Task: estimate the revPBE+D3(BJ) result for CaS [F-43m].
Answer: mean atomic volume 30.1 Å^3/atom
Experimentally, CaS (Fm-3m) has a volume of 23.03 Å³/atom (diffraction).

Q: What does DFT-PBEsol give for CrNb [Cmmm]?
A: The mean atomic volume is 14.4 Å^3/atom.

Task: estimate the DFT-PBE result for SbNb2AsO10 [Pm].
Answer: mean atomic volume 13.5 Å^3/atom

Q: What does DFT (LDA) give for GaAlO3 [R3c] (+1% strain applied along the [0001] axis)?
A: The mean atomic volume is 8.9 Å^3/atom.

Task: estimate the DFT-PBE result for ordered Zr0.25Hf0.75Si [Pmm2] (at 6 gigapascals).
Answer: mean atomic volume 16.9 Å^3/atom

Task: estimate the rev-vdW-DF2 result for GaInAsCl [P3m1].
Answer: mean atomic volume 27.4 Å^3/atom

Q: What does DFT-r2SCAN give for double perovskite TaInBa2O6?
A: The mean atomic volume is 14.4 Å^3/atom.

Task: estimate the DFT-r2SCAN result for ZnSiO3 [Imm2].
Answer: mean atomic volume 8.7 Å^3/atom
When ZnSiO3 (C2/c) is measured, the volume is 11.05 Å³/atom (diffraction).

Task: estimate the Stillinger-Weber (force field) result for ordered ZnSe0.5Te0.5 [P-4m2] (+1% equibiaxial strain in (100)).
Answer: mean atomic volume 26.0 Å^3/atom

Q: What does DFT (LDA) give for AgIr4Zr [F-43m]?
A: The mean atomic volume is 15.9 Å^3/atom.

Task: estimate the DFT-PBE result for SrBeTiPb2 [P4/nmm] (+0.75% biaxial strain in the (001) plane).
Answer: mean atomic volume 25.2 Å^3/atom

Q: What does MACE-MPA-0 (machine-learned potential) give for MgB2TiO6 [R-3]?
A: The mean atomic volume is 9.4 Å^3/atom.

Q: What does PET-OMat-S (machine-learned potential) give for InAgB2C2 [P-3m1]?
A: The mean atomic volume is 11.4 Å^3/atom.

Q: What does DFT-PBEsol give for GaCsF4 [I-4m2]?
A: The mean atomic volume is 19.7 Å^3/atom.

Q: What does DFT-PBEsol give for AlScLa2O6 [R-3] (+0.8% equibiaxial strain in (0001))?
A: The mean atomic volume is 12.0 Å^3/atom.

Task: estimate the PBE+D3(BJ) result for Bi-V.
Answer: mean atomic volume 30.0 Å^3/atom
When Bi (R-3m) is measured, the volume is 35.38 Å³/atom (diffraction).

Task: estimate the PET-OMat-S+D3(BJ) (machine-learned potential) result for Pb3ZrTi2O9 [Pmm2] (-1.5% biaxial strain in the (100) plane).
Answer: mean atomic volume 13.3 Å^3/atom

Q: What does rigid-ion Morse (force field) give for TiZrBa2O6 [Amm2] (remark: doubtful)?
A: The mean atomic volume is 13.9 Å^3/atom.

Task: estimate the SevenNet-0+D3(BJ) (machine-learned potential) result for Cu2InAlO4 [Imm2] (-1% biaxial strain in the (100) plane).
Answer: mean atomic volume 11.8 Å^3/atom

Q: What does DFT-PBE give for ordered HgSe0.4Te0.6 [R3m]?
A: The mean atomic volume is 34.5 Å^3/atom.

Q: What does DFT-PBE give for V2BiLaO8 [I-4m2]?
A: The mean atomic volume is 15.3 Å^3/atom.

Task: estimate the MACE-MPA-0 (machine-learned potential) result for TaVN2 [P-6].
Answer: mean atomic volume 10.0 Å^3/atom

Task: estimate the RPBE result for Li2BaGa2 [I4/mmm].
Answer: mean atomic volume 25.6 Å^3/atom

Q: What does SevenNet-0 (machine-learned potential) give for SrTiO3 [Amm2]?
A: The mean atomic volume is 12.4 Å^3/atom.
As measured, SrTiO3 (Pm-3m) has a volume of 11.91 Å³/atom (diffraction).

Q: What does DFT (LDA) give for Cr2NbHf2N5 [R3m] (-1% equibiaxial strain in (0001))?
A: The mean atomic volume is 9.7 Å^3/atom.

Q: What does DFT-PBEsol give for IrGa2 [P4/mmm]?
A: The mean atomic volume is 17.2 Å^3/atom.
In experiments on IrGa2 (Cmcm), the volume is 15.32 Å³/atom (diffraction).

Task: estimate the DFT-PBEsol result for SnFe3 [P63/mmc] (non-spin-polarized).
Answer: mean atomic volume 12.3 Å^3/atom
Measurements on SnFe3 (P63/mmc) find a volume of 13.98 Å³/atom (diffraction).

Task: estimate the PET-MAD-S 1.6 (machine-learned potential) result for Hg2BaP2 [I4/mmm].
Answer: mean atomic volume 26.4 Å^3/atom

Q: What does rev-vdW-DF2 give for BiAuNH [R3m]?
A: The mean atomic volume is 16.0 Å^3/atom.

Q: What does DFT-r2SCAN give for CaCoSi2O6 [C2/c] (no spin)?
A: The mean atomic volume is 10.8 Å^3/atom.
Experimentally, CaCoSi2O6 (C2/c) has a volume of 11.09 Å³/atom (diffraction).

Q: What does SevenNet-l3i5 (machine-learned potential) give for SrSO3 [P21/m]?
A: The mean atomic volume is 14.9 Å^3/atom.

Task: estimate the PET-OMat-S+D3(BJ) (machine-learned potential) result for Al8Se5S3 [P3m1].
Answer: mean atomic volume 23.3 Å^3/atom